Simulation summary

Calculations on Ge2Lu (No. 65) (-1% biaxial strain in the (100) plane) with DFT (r2SCAN) yield a DOS near E_F (about ±0.2 eV) of 0.326 states/eV per atom, a strain-induced change in total energy of 1.969 meV/atom and an average in-plane stress (σ_xx + σ_yy)/2 (tensile > 0) of -1.556 GPa.
Calculations on GeIr3Pd3Si2 (No. 174) with WC yield a DOS near E_F (about ±0.2 eV) of 0.663 states/eV per atom.
Calculations on Au7Ni (No. 225) with PET-OMat-S (machine-learned potential) yield a heat of formation of 0.05 eV/atom.
With DFT-PBE, we obtain for Al2AsSb (R3m) (-1% biaxial strain in the (11-20) plane) (remark: without LO-TO splitting) a maximum zone-center phonon frequency (no LO-TO splitting) of 354 cm⁻¹.
Calculations on tetragonal BaTiO3 (P4mm) (+2% biaxial strain in the (001) plane) with PET-OMat-S (machine-learned potential) yield a strain-induced change in total energy of 7.422 meV/atom and an average in-plane stress (σ_xx + σ_yy)/2 (tensile > 0) of 4.412 GPa.
Calculations on HfTaSe4 (C2/m) with DFT-PBE yield a theoretical bandgap of 0.00 eV.
As measured, unstrained CdTe (F-43m) has a highest zone-centre phonon of 141 cm⁻¹ (Raman scattering). Calculations on cadmium telluride (-1.6% uniaxial strain along [001]) with DFT (r2SCAN) (remark: without LO-TO splitting) yield a maximum zone-center phonon frequency (no LO-TO splitting) of 137 cm⁻¹.
With PET-MAD-S 1.6 (machine-learned potential), we obtain for ordered Cd0.8Hg0.2Se (No. 119) a modulus of rigidity (Hill average) of 14.58 GPa, a VRH Young's modulus of 39.70 GPa, a second-order elastic constant C11 of 71.71 GPa, a second-order elastic constant C12 of 29.52 GPa, a second-order elastic constant C13 of 42.20 GPa and a second-order elastic constant C33 of 58.18 GPa.
With DFT-PBEsol, we obtain for O9Pb3SnTi2 (No. 6) a theoretical E_g (direct) of 2.182 eV.
With DFT-PBE, we obtain for ordered Sc0.5In0.125Al0.375N (No. 12) (+1% uniaxial strain along [100]) an electron band mass of 0.47 m_e.
With DFT (LDA), we obtain for ordered YSc0.5In0.5N2 (No. 8) (-0.75% uniaxial strain along [100]) a hole eff. mass (directional harmonic avg.) of 0.604 m_e.
With DFT (r2SCAN), we obtain for Hf3O8Sn (No. 12) a D_calc of 8.761 g/cm3, an average nearest-neighbor distance of 2.072 Å, an a-axis length of 9.615 Å, a unit cell dimension b of 6.415 Å, a lattice parameter c of 4.807 Å and an angle between the a and c axes of the conventional cell of 90.33 degrees.
With DFT-PBE, we obtain for ZrTiN2 (P4/mmm) a D_calc of 6.301 g/cm3, an average nearest-neighbor distance of 2.217 Å, an a-axis length of 3.151 Å, a lattice parameter c of 4.435 Å and a d_min(Ti–any atom) of 2.217 Å.
Calculations on Sc3In3GaN7 (R3m) with PET-OMAD-S (machine-learned potential) (remark: without LO-TO splitting) yield a maximum zone-center phonon frequency (no LO-TO splitting) of 636 cm⁻¹.
Calculations on potassium stannate (No. 62) (+4.5% biaxial strain in the (100) plane) with MACE-MPA-0 (machine-learned potential) yield a strain-induced change in total energy of 18.73 meV/atom and an average in-plane stress (σ_xx + σ_yy)/2 (tensile > 0) of 3.222 GPa.
Calculations on Li2AgAl3O6 (C2/m) (-2.4% biaxial strain in the (001) plane) with PBE0@PBE yield a theoretical E_g (direct) of 5.573 eV.
When Co (α, hcp, P63/mmc) is measured, the density is 8.9 g/cm³ (293 K). Calculations on cobalt (No. 227) with DFT-PBE yield an a-axis length of 6.512 Å, a D_calc of 8.504 g/cm3 and an average nearest-neighbor distance of 2.435 Å.
Measurements on BaNi2V2O8 (R-3) find an ordered moment of 1.55 μB (for Ni, at 8 K, by neutron diffraction, on a powder). Calculations on barium nickel vanadate (No. 148) with PBE+U yield a maximum spin magnetic moment on a single atom of 1.770 μB.
With PBE+D3(BJ), we obtain for ordered MgS0.5Se0.5 (No. 115) (-0.8% uniaxial strain along [001]) a strain-induced change in total energy of 0.123 meV/atom and a tension-positive uniaxial stress of -0.180 GPa.
Calculations on Ca2In2O5 (No. 46) with DFT-PBE yield an a-axis length of 15.23 Å, a unit cell dimension b of 5.932 Å, a lattice parameter c of 5.824 Å, a D_calc of 4.920 g/cm3, an average nearest-neighbor distance of 2.145 Å and a minimum distance from In to its nearest neighbors of 2.053 Å.
With WC, we obtain for ordered Sc0.75In0.25N (No. 221) an electron band mass of 0.28 m_e.
Calculations on N11Si6Y3 (No. 100) (+1% biaxial strain in the (001) plane) with DFT-PBEsol yield a strain-induced change in total energy of 2.561 meV/atom and an average in-plane stress (σ_xx + σ_yy)/2 (tensile > 0) of 3.570 GPa.
With PBE0@PBE, we obtain for a two-dimensional structure of Bi2SeTe2 (+1.6% biaxial strain in its plane) a theoretical bandgap of 1.79 eV.
Calculations on AlO6ScY2 (No. 123) with MACE-MPA-0 (machine-learned potential) yield a lowest optical phonon frequency at Γ (imaginary shown as negative) of -221.2 cm⁻¹.